At the DFT (r2SCAN) level, a (021) slab of Li2Mg2Ag5 (P-1) shows a specific surface energy of 0.83 J/m2.
At the DFT (r2SCAN) level, Ti6PdSn (Pm-3) shows a shear modulus G of 61 GPa and a Young's modulus of elasticity of 158 GPa.
According to r²SCAN+rVV10, Mg6PdIn3 (P2_1/m) has a formation energy per atom of -0.22 eV atom⁻¹.
According to a hydrogen-like model (on r²SCAN+rVV10's band mass), an As_{i} center in BiIn3S4 (Cc) (remark: a hydrogen-like estimate) has a donor level below the CBM of 0.01 eV and a min(ET − EV, EC − ET) for the deepest defect level of 0.01 eV.
At the DFT (r2SCAN) level, a Va_{O}^0 center in LiGd2RuO6 (P2_1/c) shows a total magnetic moment difference (cell with one vacancy minus perfect cell) of 1.2 μ_B.
According to hybrid DFT (HSE06), CuAu2AsS4 (I-42m) has a volume per atom of 20.9 Å³/atom.
At the DFT (r2SCAN) level, the (021) surface of Ta3Os2 (Cmm2) shows a specific surface energy of 3.20 J/m2.
According to DFT (r2SCAN), trirutile Ta2VO6 has an A({001})/A_total from the Wulff construction of 3.4 %.
At the r²SCAN+rVV10 level, uranium dodecaboride (Fm-3m) shows a volume per atom of 7.9 Å³/atom. Experimentally, it has a volume of 8.01 Å³/atom (diffraction).
At the r²SCAN, against HSE06's band edges level, a Rh_{Si} center in zinc-blende Ge0.5Si0.5 (F-43m) shows a donor level below the CBM of 0.73 eV, an EA − EV of 0.74 eV and a min(ET − EV, EC − ET) for the deepest defect level of 0.37 eV.
At the DFT (r2SCAN) level, BaNiGe (Pnma) (species: Cl2 F2) shows an exothermicity of the Cl2 uptake reaction of 8.18 eV per molecule, a gravimetric Cl2 uptake in the first step of 13.2 %, an exothermicity of the F2 uptake reaction of 11.87 eV per molecule and a gravimetric F2 uptake in the first step of 7.1 %.
At the DFT (r2SCAN) level, a (001) slab of Mn7ZnN2 (P4/mmm) (remark: on the MnZn side of (001), next to Mn) shows a kinetic barrier to dissociative adsorption of H2 gas with the r2SCAN meta-GGA of 0.165 eV and a DFT-r2SCAN transition-state energy for bond cleavage in H2 of 0.16 eV.
At the hybrid DFT (HSE06) level, melilite-type Ba2ZnGe2O7 shows a total magnetic moment per atom of 0.00 μB per atom.
At the DD-RSH-CAM with spin-orbit coupling level, AgC6O2N2H5S (P21/c) shows a calculated VBM–CBM gap of 5.04 eV.
According to DFT-PBEsol, LiTaTeO6 (R3) has a formation energy per atom of -1.96 eV atom⁻¹.
According to DFT (r2SCAN), a (111) slab of WAl31 (Pm-3m) has a specific surface energy of 0.97 J/m2.